Calculated properties

| Formula | Symmetry | Case | Functional | Remark | Result | measured |
|---|---|---|---|---|---|---|
| orthorhombic lithium metagermanate (Li2GeO3) | Cmc21, orthorhombic | (100) surface plane, t_film = 9.6 Å | GGA-PBEsol | - | surface energy 0.59 J/m² | - |
| Bi3SbSe6 | - | two-dimensional (2D) nanosheet | PBEsol+D3(BJ) | - | theoretical band gap Eg 0.67 eV | - |
| orthorhombic hafnium germanate (HfGeO4) | Cmmm, orthorhombic | neutral vacant hafnium site (Va_Hf), simulation box of 24 atoms | vdW-DF2 | doubtful: the moment doesn't fit the electron count, so bands are partly filled on this k-mesh | net spin magnetisation per cell 3.708 Bohr magnetons; maximum local spin moment 0.743 Bohr magnetons | - |
| ScTeCl | - | two-dimensional (2D) nanosheet, in-plane strain εxx = εyy = +1% | MS2 | doubtful | electron affinity 3.54 eV | - |
| triclinic La8O4SeS7 | P1, triclinic | - | MACE-MPA-0 (machine-learned potential) | - | Hill shear modulus 31.16 GPa; polycrystalline Young's modulus (Hill) 81.68 GPa; largest normal-mode wavenumber at the simulation cell's Brillouin-zone center 394.0 cm⁻¹; enthalpy of mixing ΔH_mix from the P21/c end members La2OSe2 and La2OS2 2.555 meV per atom; Poisson's ratio (Hill) 0.311; polycrystalline P-wave velocity 4.608 km s⁻¹ | - |
| pyrite copper disulfide | - | (001) surface plane, t_film = 8.6 Å | GGA-PBEsol | - | surface energy 0.34 J/m² | - |
| RuPtO4 | Cmmm | Cl substituting for O (next to 1 Pt and 2 Ru), 1 in 16 | GGA-PBEsol | - | lattice parameter a 6.342 Å; lattice parameter b 6.544 Å; unit-cell edge length c 3.187 Å; average distance from the dopant site to its 3 nearest neighbors 2.199 Å; change in cell volume per atom 4.173 % | - |
| rhombohedral magnesium silicon nitride (MgSiN2) | R-3m, rhombohedral | (10-10) surface plane, t_film = 6.5 Å | MS2 | - | work function φ 4.74 eV | - |
| HfZrWMo3 | R3m | neutral W-on-Mo antisite, 24-atom cell | GGA-PBEsol | - | average outward relaxation of the first-neighbor shell around the defect 0.006 Å; maximum host-atom displacement 0.007 Å | - |
| orthorhombic PtNiGe2 | Pmc21, orthorhombic | (010) surface plane, t_film = 11.9 Å | GGA-PBE | doubtful: it includes the strain energy of another functional's geometry | surface energy 1.65 J/m² | - |
| BaSeS3 | P21/m | (100) surface, 16.3 Å film | PET-OMat-S (machine-learned potential) | - | surface energy 0.22 J/m² | - |
| zinc-blende silver iodide | - | - | GGA-PBE | - | bulk elastic modulus 26 GPa | bulk modulus = 24.3 GPa (zincblende) |
| cubic Ta6GeSi | Pm-3, cubic | - | PET-OMAD-S (machine-learned potential) | - | V/N 16.5 Å3/atom | - |
| tetragonal CeCo2Si2 | I4/mmm, tetragonal | - | GGA-PBE | - | mean density of states in a window of roughly ±0.4 eV centred on EF 1.226 states/eV per atom | - |
| h-BN-type magnesium oxide | - | (11-20) surface plane, t_film = 7.0 Å | GGA-PBE | - | ionization potential 5.32 eV | MgO (Fm-3m): ionisation energy = 9.1 eV (UPS) |
| IrNiSi2 | Pmn21 | (100) surface, 5.2 Å film | LDA | - | mean density of states in a window of roughly ±0.2 eV centred on EF 0.423 states/eV per atom | - |
| monoclinic GeSnO4 | C2, monoclinic | - | HSE03 | - | theoretical band gap Eg 3.89 eV | - |
| CdMnS2 | R3m | (11-20) surface, 8.2 Å film | GGA-PBE | not the ground state | ionization potential 4.86 eV | - |
| tetragonal LaBiPb2 | P4/mmm, tetragonal | - | r²SCAN | doubtful | mean density of states in a window of roughly ±0.4 eV centred on EF 0.629 states/eV per atom | - |
| InAlN2 | P3m1 | - | r2SCAN+D3(BJ) | - | static dielectric constant ε0 10.0 | - |
| Sb3GaS4Te2 | Cm | - | vdW-DF-C09 | - | formation energy -0.42 eV atom⁻¹ | - |
| SnGePBr | - | two-dimensional (2D) nanosheet | HSEsol | - | ionization potential 5.51 eV | - |
| rhombohedral ZrVC2 | R-3m, rhombohedral | (10-10) surface plane, t_film = 5.4 Å | r²SCAN | doubtful: it includes the strain energy of another functional's geometry | surface energy 3.19 J/m² | - |
| tetragonal lithium nitride hydride (Li4NH) | I41/a, tetragonal | - | GGA-PBEsol | - | V/N 9.5 Å3/atom | volume = 9.79 Å³/atom (293 K, diffraction) |